In experiments on unstrained Pd (phase not stated), the band gap is 0 eV (a metal, no gap). Within DFT-PBEsol, dhcp Pd in P6₃/mmc, no. 194 (+1.6% uniaxial strain along [11-20]) is found to have a calculated band gap of 0.00 eV.
In the lab, CuAlS2 (chalcopyrite, I-42d) at ambient pressure shows a band gap of 3.5 eV. Within GLLB-SC, CuAu-ordered CuAlS₂ (at 9 GPa) is found to have a calculated band gap of 3.42 eV.
Bi₂Sb₂S₂Te₃Se in Cm, no. 8 was studied in HSE06+D3(BJ), where its calculated band gap equals 0.37 eV.
Within DFT (r2SCAN), In2Ga3NAs4 in R3m is found to have a calculated band gap of 0.00 eV.
Experimentally, GaP (P63mc) has a band gap of 2.19 eV (nanostructure, film, 10 K, photoluminescence excitation). Within DFT-PBEsol, wurtzite GaP (-1.5% biaxial strain in the (10-10) plane) is found to have a calculated band gap of 1.13 eV.
Within WC, Sn₄GeS₅ in I4, no. 79 is found to have a calculated band gap of 0.55 eV.
Within hybrid DFT (HSE06), Ga₂SiS in I4̄2d, no. 122 is found to have a calculated band gap of 2.09 eV.
Within MS2, AgTlI2 in I4/mcm (at 1 GPa) is found to have a calculated band gap of 1.60 eV.